First-principles data

Formula  Space group  System  measured  Method  Result
perovskite potassium copper fluoride  No. 140  -  volume 13.48 Å³/atom (diffraction)  vdW-DF3-opt2  volume 13.3 Å³/atom
lutetium nickel borocarbide  No. 139  -  -  r²SCANh  volume 10.3 Å³/atom
zinc monoarsenide  No. 61  on the r2SCAN structure  -  r²SCAN0  computed least direct gap 2.21 eV
Sr₂ZnSn₂OS₆  No. 113  -  -  HSE06+D3  volume 23.9 Å³/atom